Simulation summary

| Formula | Symmetry | Method | Remark | Result | expt. |
|---|---|---|---|---|---|
| B7N4P3 | I-4m2 | PBEsol | - | Debye characteristic temperature from elastic data 1358 K | - |
| CaO12Pb2Sn2Sr3 | P1 | PBEsol | - | average volume per atom 13.7 Å3/atom | - |
| AsNb3P3Ta | Pmm2 | OFR2 | - | DOS within ~0.2 eV of E_F 0.126 states/eV per atom | - |
| BaMnP2Rh | I-4m2 | HSE06 | without LO-TO splitting | highest optical phonon frequency at Γ 412 cm⁻¹ | - |
| F6GaRbSn | P1 | HSE06 | - | calculated energy band gap 5.65 eV | - |
| GeInPt6 | P4/mmm | HSE06 | - | lowest zone-centre optic mode frequency (negative when imaginary) 64.72 cm⁻¹ | - |
| O2Si | Ibam | vdW-DF-cx | - | average volume per atom 12.2 Å3/atom | O2Si (P3221): volume 12.58 Å³/atom (298 K, diffraction) |
| AlGaO4Rb2 | I-4 | PBEsol | - | Debye characteristic temperature from elastic data 351.6 K | - |
| Ba2SSe2Te | P1 | HISS | doubtful: it includes the strain energy of another functional's geometry | enthalpy of mixing ΔH_mix from the P1 end members Ba2Se3S and Ba2Te3S 3.751 meV atom⁻¹ | - |
| Zr2HfC2N | P-3m1 | r2SCAN | - | ρ(300 K) 11.6 μΩ-cm | - |
| K2MgCdAs2 | P-4m2 | rMGGAC | - | conduction-band effective mass 0.19 m0 | - |
| Gd2Si2O7 | C2/m | r2SCAN | doubtful | harmonic average of the effective mass of holes over crystal directions 2.325 m0 | - |
| AlInO3 | R3c | PBEsol | - | bulk elastic modulus 181 GPa | - |
| AlCoSi | P21/m | HSE06 | - | Debye characteristic temperature from elastic data 602.5 K | - |
| N2TiZn2Zr3 | Pm | PET-OMat-S (machine-learned potential) | - | S-wave velocity of the polycrystalline material 3.330 km/s; Debye characteristic temperature from elastic data 441.6 K | - |
| AlCl6LiTl2 | Fm-3m | HSE06+BSE | - | E_b^exc of the direct-exciton ground state 0.510 eV; refractive index at λ = 589 nm from the Bethe–Salpeter equation 2.133 | - |